Computed values

r2SCAN predicts that Ca₃Mg₇Ag₄ [C2/m, monoclinic] has a volume per atom of 24 A^3/atom.
r2SCAN gives YMgPd₄Sn₂ [R3̄m, rhombohedral] a volume per atom of 18 A^3/atom.
r²SCAN+rVV10 gives CH₃KO₄S [P2₁/c, monoclinic] a volume per atom of 11 A^3/atom. Measurements on CH3KO4S (P21/c) find a volume of 11.65 Å³/atom (130 K, diffraction).
r²SCAN+rVV10 gives K₃Ac₂NpSe₆ [C2/m, monoclinic] a volume per atom of 33 A^3/atom.
r²SCAN+rVV10 gives C₁₆H₁₂CoN₂O₆ [P2₁/c, monoclinic] a volume per atom of 10 A^3/atom.
r2SCAN gives Hf2Zr3Rh3 [Immm] a volume per atom of 19 A^3/atom.
r2SCAN predicts that PuOsB₂ [Pnma, orthorhombic] has a volume per atom of 13 A^3/atom.
r2SCAN predicts that Nd₃NiGaS₇ [P6₃, hexagonal] has a volume per atom of 22 A^3/atom.
r2SCAN gives WMo₅ [Cmmm, orthorhombic] a volume per atom of 16 A^3/atom.
r2SCAN predicts that Y₆SbP₂Se₃ [C2/m, monoclinic] has a volume per atom of 25 A^3/atom.
r2SCAN predicts that cotunnite-type magnesium hydride has a volume per atom of 8 A^3/atom. In the lab, MgH2 (P42/mnm) shows a volume of 10.27 Å³/atom (diffraction).
r2SCAN gives Ti₅P₃O [P6₃/mcm, hexagonal] a volume per atom of 13 A^3/atom.